Simulation summary

Crystal	Symmetry	Functional	Lattice parameter along the a axis [Å]	c lattice constant [Å]	D_calc [g/cm3]	Mean NN distance [Å]	lab value
L10 CoPt	P4/mmm	GGA-PBEsol	2.659	3.676	16.24	2.629	a = 2.691, c = 3.684 Å (diffraction); CoPt (phase not stated): density 15.74 g/cm³ (annealed, partially ordered)